First-principles data

Within rev-vdW-DF2, tetragonal Bi2OSI2 in P-4m2 is found to have an orientationally averaged effective hole mass (harmonic average) of 0.878 m_0. Within PBE+D3(BJ), trigonal ordered NbMoS0.5Se3.5 in P3m1 ([1-100] axis strained uniaxially by +1.6%) is found to have a ⟨ε⊥⟩ of -0.327 %. Within GW (G0W0 from PBE), rhombohedral Tl3AsSe3 in R3m (under 3 GPa pressure) is found to have a calculated minimum direct band gap of 0.595 eV. As measured, Tl3AsSe3 (R3m) at ambient pressure has a band gap of 1.3 eV. Within PBE+D3, InAlSb2 in P3m1 is found to have a calculated energy gap of 0.43 eV. Within DFT (PBEsol), hexagonal Mg2Pt3O8 in P63mc is found to have a density of 8.596 g/cm^3, an average nearest-neighbor distance of 2.001 Å, a lattice parameter a of 6.157 Å, a unit-cell edge length c of 8.965 Å and a ⟨d⟩ from the Pt site to its 6 NNs of 2.020 Å. rhombohedral ordered Ir2Ge0.5Si0.5 in R-3m was studied in DFT (PBEsol), where its atomic volume equals 15.1 Å3/atom. Within DFT (PBEsol), BaCaZr2O6 in Amm2 is found to have a calculated minimum direct band gap of 3.673 eV. Within DFT (PBEsol), triclinic CuMnO2 in P-1 (+4.5% equibiaxial strain in (001)) is found to have a maximum spin magnetic moment on a single atom of 3.549 Bohr magnetons, an E_strain of 22.68 meV/atom and a ⟨σ∥⟩ (tension positive) of 7.142 GPa. When unstrained CuMnO2 (triclinic low-temperature crednerite (C-1 setting), P-1) is measured, the ordered moment is 3.03 μB (for Mn, 4 K, neutron powder diffraction). Within DFT (PBE), monoclinic Pr2Co2Al in C2/c is found to have a lattice parameter a of 9.638 Å, a b-axis length of 5.662 Å, a unit-cell edge length c of 7.652 Å and a conventional unit-cell parameter β of 103.5 °. Measurements on it find a = 9.595, b = 5.602, c = 7.753 Å (X-ray diffraction, on the paper's own axes). rhombohedral CsNbF6 in R-3 was studied in DFT (PBEsol), where its lattice parameter a equals 7.974 Å, its unit-cell edge length c equals 8.136 Å, its density equals 3.778 g/cm^3, its average nearest-neighbor distance equals 2.056 Å, its shortest Nb–neighbor distance in the first coordination shell equals 1.905 Å and its longest Nb–neighbour distance in the first coordination sphere equals 1.905 Å. Experimentally, CsNbF6 (R-3) has a = 7.866, c = 8.162 Å (diffraction structure determination). Within DFT (PBE), cristobalite-type BAsO4 is found to have a formation enthalpy of -1.67 eV/atom. Within PBE0@PBE, rhombohedral ZnSiN2 in R-3m is found to have a calculated minimum direct band gap of 4.847 eV. Within DFT (PBEsol), a sheet of Sn2GeSe6 (biaxial strain ε∥ = +3%) (remark: without LO-TO splitting) is found to have an ω_max(Γ) of 261 cm⁻¹. Within PBE+D3(BJ), NaGaS2 in P-6m2 is found to have a density of 2.728 g/cm^3, an average nearest-neighbor distance of 2.466 Å, a lattice parameter a of 3.651 Å, a unit-cell edge length c of 16.54 Å and a ⟨d⟩ from the Na site to its 4 NNs of 2.789 Å. CaCd2ZnO4 in Pm (Pm order with 46% unlike pairs) was studied in MACE-MPA-0 (machine-learned potential), where its atomic volume equals 16.0 Å3/atom. monoclinic ordered Hf0.25Zr0.5Ti0.25N in P2/m (+1.2% equibiaxial strain in (001)) was studied in r2SCAN meta-GGA, where its atomic volume equals 11.5 Å3/atom.